DFT results

CsKCdO2 (Pnma) | r²SCAN | volume: 20.6 Å³ per atom
LiSb(BO3)2 (R-3) | r²SCAN | volume: 9.6 Å³ per atom
chalcopyrite AgInSe2 (I-42d) | r2SCAN+rVV10 | volume: 27.6 Å³ per atom; vs experiment: volume 27.00 Å³/atom (diffraction)
WOBr4 (I4) | r2SCAN+rVV10 | volume: 26.2 Å³ per atom
ordered Ga0.25Al0.75N (P3m1) | r²SCAN | volume: 10.7 Å³ per atom
Cd3Te2Cl2 (I213) | r2SCAN+rVV10 | volume: 28.4 Å³ per atom
NiF3 (R-3) | r2SCAN+U | volume: 10.7 Å³ per atom
LuScF6 (Fm-3m) | HSE06 | volume: 18.0 Å³ per atom
Na2CN2 (C2/m) | r²SCAN | volume: 12.8 Å³ per atom
Na4VO4 (P-1) | r²SCAN | volume: 13.6 Å³ per atom
SnP2Se2S4 (P1) | rev-vdW-DF2 | volume: 23.8 Å³ per atom
Sc3Ir10Ga7 (C2/m) | r²SCAN | volume: 14.6 Å³ per atom
SrCrF4 (I4/mcm) | r2SCAN+U | volume: 14.7 Å³ per atom; vs experiment: volume 14.64 Å³/atom (diffraction)
CsTiF4 (Cmmm) | r²SCAN | volume: 19.2 Å³ per atom; vs experiment: CsTiF4 (P4/nmm): volume 16.91 Å³/atom (diffraction)
CaAlSiH (P3m1) | r2SCAN+rVV10 | volume: 17.2 Å³ per atom
CsCo4S4 (Cmmm) | r²SCAN | volume: 23.1 Å³ per atom